DFT results

According to PBE+D3(BJ), ordered SnMoS3.5Se0.5 (Pm) has a mean density of states in a window of roughly ±0.4 eV centred on EF of 0.353 states/eV per atom.
According to LAK, W2TiVS8 (Cmm2) has a mean density of states in a window of roughly ±0.4 eV centred on EF of 0.485 states/eV per atom.
According to rVV10, ordered W0.5Mo0.5S0.5Te1.5 (P3m1) (-1% strain applied along the [1-100] axis) has a lattice parameter along the a axis of 3.468 angstrom, a unit cell dimension c of 13.84 angstrom, a mass density of 7.952 g/cm3, a mean nearest-neighbour distance of 2.656 angstrom, a shortest Mo–neighbor distance in the first coordination shell of 2.737 angstrom and a maximum first-shell bond length around molybdenum of 2.750 angstrom.
In experiments on unstrained Fe0.6Ni0.4 (alloy, Fm-3m), the saturation moment per atom is 1.82 μB. According to DFT-PBE, Fe3Ni2 (P4/mmm) (under biaxial strain of -1.2% in the (001) plane) has a magnetic moment per atom of 1.74 Bohr magnetons per atom.
According to GFN1-xTB (tight binding), ordered W0.5Mo0.5Se2 (P-3m1) (under biaxial strain of -1.5% in the (0001) plane) (remark: doubtful: it relaxed to a cell whose proportions differ from the given one's by over 8%) has a strain energy of 4.877 meV atom⁻¹ and a mean biaxial stress (tension positive) of -2.780 GPa.
In the lab, SrTiO3 (Pm-3m) shows a formation enthalpy of -1671 kJ/mol (298 K, Kubaschewski's thermochemical tables). According to DFT-PBE, cubic SrTiO3 (Pm-3m) (started as Pm-3m) (remark: doubtful: it includes the strain energy of another functional's geometry) has an enthalpy of formation of -3.11 eV atom⁻¹.
In the lab, unstrained CuBr (cubic (Td), F-43m) shows a band gap of 3.08 eV (single crystal, direct). According to GFN1-xTB (tight binding), zinc-blende CuBr (-1% strain applied along the [111] axis) has a theoretical Eg of 2.18 eV.
According to SevenNet-0+D3(BJ) (machine-learned potential), B2AsSb (Pmm2) has a volume of 15.8 Å³/atom.
At the DFT-PBEsol level, Fe3Co3Ni4 (P4mm) (+2% uniaxial strain along [001]) (remark: doubtful) shows a mean density of states in a window of roughly ±0.2 eV centred on EF of 1.034 states/eV per atom, a spin polarization around the Fermi energy of -38.65 % and a largest atomic spin magnetic moment of 2.677 μ_B.
According to DFT-PBEsol, cubic perovskite CaFeO3 (Pm-3m) has a volume of 10.4 Å³/atom.
According to PET-MAD-S 1.6 (machine-learned potential), ordered Ta0.125Nb0.875N (Fmm2) (-2% strain applied along the [001] axis) has a volume of 10.8 Å³/atom.
At the PET-OMAD-S (machine-learned potential) level, GeSi3C3Sn (Cm) (under biaxial strain of +1.5% in the (001) plane) shows a strain energy of 5.255 meV atom⁻¹ and a mean biaxial stress (tension positive) of 4.019 GPa.
At the DFT (r2SCAN) level, WReO6 (P4/mmm) (remark: doubtful: it includes the strain energy of another functional's geometry) shows an enthalpy of formation of -1.95 eV atom⁻¹.
At the PBEsol+D3(BJ) level, ordered GaSe0.75S0.25 (P3m1) shows a reciprocal of the direction-averaged inverse hole effective mass of 0.234 m₀.
At the DFT-PBEsol level, CoNi7Al8 (Pmmm) (under biaxial strain of +1% in the (001) plane) shows a magnetic moment per atom of 0.03 Bohr magnetons per atom.
According to DFT-PBE, NaNbWO6 (R3) has a mass density of 5.515 g/cm3, a mean nearest-neighbour distance of 1.927 angstrom, a lattice parameter along the a axis of 5.498 angstrom, a unit cell dimension c of 13.65 angstrom and an average Na-site bond length (6 nearest neighbors) of 2.519 angstrom.